Simulation summary

formula & symmetry & system & functional & remark & result & expt. \\
\hline
NiCu$_{5}$ & C2/m & -2% isotropic strain within the (001) plane & DFT-PBEsol & - & N(E) within ~0.2 eV of E$_{F}$ 0.405 states/eV per atom; ΔE vs. the undeformed cell 12.75 meV/atom & - \\
InAlPAs & R3m & +3% biaxial strain in the (0001) plane & DFT-PBEsol & - & relative change in the (0001) interplanar spacing -1.655 % & - \\
CsSb2Se6 & Fd-3m & at 4.5 GPa & DFT (LDA) & - & N(E) within ~0.4 eV of E$_{F}$ 0.478 states/eV per atom & - \\
BaSrZr2O6 & I-42m & - & DFT-r2SCAN & - & theoretical E$_{g}$^dir 4.127 eV & - \\
Ta$_{2}$Nb$_{2}$V$_{3}$N$_{7}$ & C2/m & - & PET-OMAD-S (machine-learned potential) & - & lowest Γ-point phonon frequency excluding acoustic modes (imaginary reported as negative) -161.7 cm-1 & - \\
demicheleite-(Cl) (BiSCl) & Pnma & +3% axial strain in the [001] direction & PBE+D3(BJ) & - & maximum first-shell S–neighbour separation r$_{max}$ 2.715 Å; average transverse strain -1.002 % & - \\
Y$_{6}$ScAlN$_{8}$ & C2/m & -3% axial strain in the [001] direction & DFT-PBEsol & - & ΔE vs. the undeformed cell 10.48 meV/atom; uniaxial stress (tension positive) -8.469 GPa & - \\
La2ScTiO6 & P4/mmm & at 1.5 GPa & DFT-PBE & - & volume strain ε$_{V}$ -0.886 % & - \\
Cr$_{2}$SbTe & P$\bar{6}$m2 & - & DFT-PBEsol & - & volume 20 Å³/atom & - \\
LiBiTi2O6 & R3 & +2% biaxial strain in the (0001) plane & r2SCAN+SOC & - & conduction-band effective mass 1.31 mₑ & - \\
Zr2Ti2Si3Ge & Pm & -1.2% biaxial strain in the (100) plane & DFT-PBE & - & lattice parameter a 5.250 Å; lattice parameter b 3.664 Å; cell parameter along the c axis 7.306 Å; mass density 5.471 g/cm³; average nearest-neighbor distance 2.547 Å; shortest Si–X distance (X in the first shell) 2.415 Å & - \\
Gd3CeO4 & Amm2 & - & DFT-PBE & - & volume 20 Å³/atom & - \\
Ag$_{2}$PbGeS$_{4}$ & Ama2 & - & HSE06@PBE & - & theoretical band-gap energy 2.3 eV & band gap 1.68 eV (orthorhombic) \\
WRu$_{3}$ & Pmmm & - & PET-OMat-S (machine-learned potential) & without LO-TO splitting & maximum zone-center phonon frequency (no LO-TO splitting) 197 cm-1 & - \\
BaHfTi$_{2}$O$_{7}$ & Imma & at a pressure of 8 GPa & DFT-r2SCAN & - & maximum first-shell Ti–neighbour separation r$_{max}$ 2.016 Å; volume strain ε$_{V}$ -4.066 % & - \\
Ni2In-type Rb$_{2}$S & - & - & GW (G0W0@PBE) & - & theoretical band-gap energy 3.8 eV & - \\
LuIn$_{3}$ & Pm$\bar{3}$m & - & DFT (LDA) & - & N(E) within ~0.2 eV of E$_{F}$ 0.415 states/eV per atom & - \\
WMoGeSi$_{3}$ & Amm2 & +3% axial strain in the [100] direction & DFT-PBE & - & maximum first-shell Mo–neighbour separation r$_{max}$ 2.701 Å; average transverse strain -0.386 % & - \\
wurtzite CdTe & - & - & PW91 & - & direction-averaged hole mass m$_{h}$ (harmonic mean) 0.165 mₑ & CdTe (zincblende, F-43m): hole mass 0.66 m_e \\
CdCuO$_{2}$ & R3m & - & DFT-PBE & doubtful & net magnetic moment μ 0.1 μB/atom & - \\
WO$_{3}$ & Pm$\bar{3}$m & +1.6% axial strain in the [001] direction & DFT (LDA) & - & ΔE vs. the undeformed cell 6.454 meV/atom; uniaxial stress (tension positive) 10.08 GPa & - \\
Cu$_{3}$AgCl$_{4}$ & P$\bar{4}$3m & - & DFT-PBEsol & - & theoretical E$_{g}$^dir 0.420 eV & - \\
D022 TiAl$_{3}$ & - & - & DFT-PBE & - & formation enthalpy -0.4 eV atom⁻¹ & formation enthalpy -147.7 kJ/mol (298 K, direct reaction calorimetry) \\
CuZnSn4O10 & Amm2 & - & MACE-MPA-0 (machine-learned potential) & without LO-TO splitting & maximum zone-center phonon frequency (no LO-TO splitting) 667 cm-1 & - \\
MgZnO$_{2}$ & P4/mmm & - & DFT (LDA) & - & lowest Γ-point phonon frequency excluding acoustic modes (imaginary reported as negative) 189.2 cm-1; relative permittivity ε$_{r}$ (electronic contribution, averaged over directions) 4.145 & - \\
Sr5Bi3 & P63/mcm & +2.25% uniaxial strain along [1-100], other dimensions held & DFT-PBEsol & - & N(E) within ~0.4 eV of E$_{F}$ 0.338 states/eV per atom; ΔE vs. the undeformed cell 3.950 meV/atom; uniaxial stress (tension positive) 1.518 GPa & - \\
BiSbSe$_{2}$Cl$_{2}$ & P2$_{1}$/m & - & PBE+D3(BJ) & - & volume 27 Å³/atom & - \\
PtS2 & Fd-3m & - & HSE06@PBE & - & theoretical band-gap energy 2.1 eV & PtS2 (P-3m1): band gap 0.7 eV (powder, quoted from Hulliger) \\
LaYO$_{3}$ & P$\bar{3}$m1 & +2.4% isotropic strain within the (0001) plane & HSE06@PBE & - & theoretical band-gap energy 5.5 eV & - \\
Ga$_{2}$NP & P$\bar{4}$m2 & under uniaxial strain of -3.6% in the [100] direction, other dimensions fixed & SCAN & - & ΔE vs. the undeformed cell 14.51 meV/atom; uniaxial stress (tension positive) -9.459 GPa & - \\
Li$_{3}$Ga & Fm$\bar{3}$m & +0.5% axial strain in the [111] direction & DFT-PBE & - & N(E) within ~0.2 eV of E$_{F}$ 0.402 states/eV per atom; average Fermi velocity 8.058 10⁵ m/s; ΔE vs. the undeformed cell 0.077 meV/atom; uniaxial stress (tension positive) 0.297 GPa & - \\
ZnS & P3m1 & +2.4% isotropic strain within the (0001) plane & DFT-PBE & - & relative change in the (0001) interplanar spacing -1.390 % & - \\